DFT results

SnIn₂STe₂ (space group P3m1, trigonal) was studied in r²SCAN-L (remark: doubtful: it relaxed to a cell whose proportions differ from the given one's by over 8%), where its volume equals 29.4 Å³ per atom.
alpha-PbO (under uniaxial strain of +2% in the [100] direction) was studied in rVV10, where its mean electron mass equals 0.30 electron masses.
Within HSE06, AlGa₅N₃As₃ (space group P3m1, trigonal) (remark: doubtful: it includes the strain energy of another functional's geometry) is found to have an energy of formation of -0.27 eV per atom.
Within HSE06, TiCsSe₂ (space group C2/c, monoclinic) (-1% isotropic strain within the (100) plane) (remark: doubtful) is found to have a hole mass (harmonic mean over directions) of 4.025 m_e.
Fe₂NpSi₂ (space group I4/mmm, tetragonal) (+1.5% isotropic strain within the (001) plane) was studied in MACE-MPA-0 (machine-learned potential) (remark: without LO-TO splitting), where its top optical phonon equals 362 cm⁻¹.
Within PBEsol, La2ZnIrO6 (space group P21/c) (at 5 GPa) is found to have a density of states within about 0.4 eV of the Fermi level of 0.528 states/eV per atom, a spin polarisation near the Fermi level of -28.29 % and a largest spin moment on one atom of 0.505 μB. When La2ZnIrO6 (monoclinic double perovskite, P21/c) at ambient pressure is measured, the ordered moment is 0.87 μB (for Ir, 1.8 K, neutron powder diffraction).
Zn₂AgNaF₆ (space group P4/mmm, tetragonal) was studied in PET-MAD-S 1.6 (machine-learned potential), where its volume equals 12.6 Å³ per atom.
Ga₂Mn₂Yb (space group I4/mmm, tetragonal) was studied in PBEsol (remark: not the ground state), where its energy of formation equals -0.17 eV per atom.
Ca3SrNb2O9 (space group P-3m1) was studied in PBEsol, where its mean electron mass equals 0.73 electron masses.
Within HSE06+D3, C₂Cl₄N₃P (space group Cmcm, orthorhombic) (-0.5% isotropic strain within the (001) plane) is found to have a lattice constant a of 7.248 Å, a lattice constant b of 12.81 Å, a lattice constant c of 8.779 Å, a density of 1.946 g/cm³, a mean distance to the nearest neighbour of 1.553 Å and a shortest distance from P to its first shell of neighbours of 1.608 Å.
Within SevenNet-0 (machine-learned potential), MgGeZnSe₃ (space group P3m1, trigonal) is found to have a volume of 23.4 Å³ per atom.
Within PET-OMat-S+D3(BJ) (machine-learned potential), ordered MgSe₀.₁₂₅Te₀.₈₇₅ (space group Pmm2, orthorhombic) is found to have a bulk modulus of 38 GPa.
C8H8O2Te2 (space group P-1) was studied in PBEsol, where its computed smallest direct gap equals 0.770 eV.
stannite SnHgCu₂Se₄ (space group I4̄2m, tetragonal) (-2% isotropic strain within the (001) plane) was studied in AM05, where its energy relative to the unstrained cell equals 3.566 meV/atom and its mean in-plane stress, positive in tension equals -1.159 GPa.
21R-SiC (space group R3m, rhombohedral) (under 6 GPa) was studied in GFN1-xTB (tight binding), where its computed band gap equals 2.18 eV. In the lab, SiC (21R, R3m) at ambient pressure shows a band gap of 2.86 eV (4.2 K, indirect, exciton gap (exciton binding energy not added)).
Cu₅Ru₃Ti₈ (space group P4mm, tetragonal) was studied in PBEsol, where its volume equals 14.0 Å³ per atom.